tetragonal NpIr2Ge2 (space group I4/mmm)
functional: GGA-PBEsol
mean atomic volume: 17.3 A^3/atom

Al4B3As7 (space group R3m)
functional: GGA-PBEsol
mean atomic volume: 18.9 A^3/atom

cubic Nb3Sn, ε_biax = -3% in the (110) plane
functional: GGA-PBEsol
mean atomic volume: 17.7 A^3/atom
lab value: unstrained Nb3Sn (Pm-3n): volume = 18.49 Å³/atom (diffraction)

cubic Ti3Si (space group Fm-3m)
functional: HSEsol
mean atomic volume: 15.0 A^3/atom

cubic Rb2NbI6 (space group Fm-3m)
functional: AM05
mean atomic volume: 41.9 A^3/atom

monoclinic NiSn2P3 (space group Cm)
functional: r2SCAN meta-GGA
mean atomic volume: 21.7 A^3/atom

cubic MgCoIrSn (space group F-43m), ε_biax = +3% in the (110) plane
functional: MACE-MPA-0 (machine-learned potential)
mean atomic volume: 15.9 A^3/atom

NiAs-type PtSn, ε_biax = +1.5% in the (11-20) plane
functional: PET-OMat-S (machine-learned potential)
mean atomic volume: 21.0 A^3/atom
lab value: unstrained PtSn (P63/mmc): volume = 19.91 Å³/atom (diffraction)

tetragonal Co4Pd4PtRu4 (space group I4/m)
functional: GGA-PBEsol
mean atomic volume: 13.0 A^3/atom

hexagonal RuCo5Cu2 (space group P-6m2)
functional: PET-OMat-S (machine-learned potential)
mean atomic volume: 11.6 A^3/atom

tetragonal Zn2AuGaSe4 (space group I-42m)
functional: GGA-PBEsol
mean atomic volume: 23.3 A^3/atom

InGa4NAs4 (space group R3m)
functional: r2SCAN meta-GGA
mean atomic volume: 21.2 A^3/atom

triclinic Sr2Sb3AsP2 (space group P1)
functional: GGA-PBEsol
mean atomic volume: 27.6 A^3/atom

orthorhombic Sc3Mn2PtGe3 (space group Amm2), AFM, alternating (010) planes
functional: vdW-DF2
mean atomic volume: 18.0 A^3/atom

tetragonal FePt4Zn (space group P4/mmm), ε_biax = -3% in the (001) plane
functional: r2SCAN meta-GGA
mean atomic volume: 14.1 A^3/atom

rhombohedral Ba2N (space group R-3m)
functional: vdW-DF3-opt2
mean atomic volume: 34.0 A^3/atom
lab value: volume = 35.03 Å³/atom (293 K, diffraction)

monoclinic Cd3S2Te (space group Cm), P1 ordering
functional: r2SCAN meta-GGA
mean atomic volume: 28.5 A^3/atom

orthorhombic Ta3NbW2Ru2 (space group Pmm2)
functional: HSE12s
mean atomic volume: 16.1 A^3/atom

rhombohedral Nb2V3Mo (space group R-3m), ε_biax = -1% in the (0001) plane
functional: r2SCAN+SOC
mean atomic volume: 15.4 A^3/atom

tetragonal Na4UO5 (space group I4/m)
functional: r2SCAN meta-GGA
mean atomic volume: 13.0 A^3/atom

trigonal InSiS3 (space group P-31m), uniaxial [1-100] strain of +3%
functional: MACE-MPA-0+D3(BJ) (machine-learned potential)
mean atomic volume: 21.9 A^3/atom

rhombohedral SnGeSc4S8 (space group R3m)
functional: GGA-PBEsol
mean atomic volume: 22.6 A^3/atom

trigonal Ta3Co2Mo4 (space group P-3m1)
functional: GGA-PBEsol
mean atomic volume: 15.1 A^3/atom

trigonal BaAlGeH (space group P3m1), uniaxial [0001] strain of +0.5%
functional: GGA-PBEsol
mean atomic volume: 20.7 A^3/atom
lab value: unstrained BaAlGeH (P3m1): volume = 21.32 Å³/atom (300 K, diffraction)

tetragonal CuAsN2 (space group I-42d)
functional: HSE06 hybrid DFT
mean atomic volume: 11.1 A^3/atom

trigonal Pb3SSe2 (space group P-3m1), ε_biax = -1.5% in the (0001) plane
functional: GGA-PBEsol
mean atomic volume: 27.0 A^3/atom

HfFeSb (space group P63mc)
functional: r2SCAN meta-GGA
remark: doubtful
mean atomic volume: 18.4 A^3/atom

cubic MoAl12 (space group Im-3)
functional: r2SCAN meta-GGA
mean atomic volume: 16.4 A^3/atom

rhombohedral Ga3Al2P4As (space group R3m)
functional: PET-OMat-S+D3(BJ) (machine-learned potential)
mean atomic volume: 20.7 A^3/atom

triclinic C14H6Mn2O6 (space group P-1), under 1.5 GPa
functional: PET-OMAD-S+D3(BJ) (machine-learned potential)
mean atomic volume: 10.4 A^3/atom
lab value: C14H6Mn2O6 (P-1) at ambient pressure: volume = 12.14 Å³/atom (150 K, diffraction)

LTO La2CuO4, ε_biax = +2% in the (001) plane
functional: r2SCAN meta-GGA
mean atomic volume: 13.8 A^3/atom
lab value: unstrained La2CuO4 (Cmce): volume = 13.58 Å³/atom (diffraction)

La4Ni8CuAgSb6 (space group I-42m)
functional: SevenNet-0 (machine-learned potential)
mean atomic volume: 19.6 A^3/atom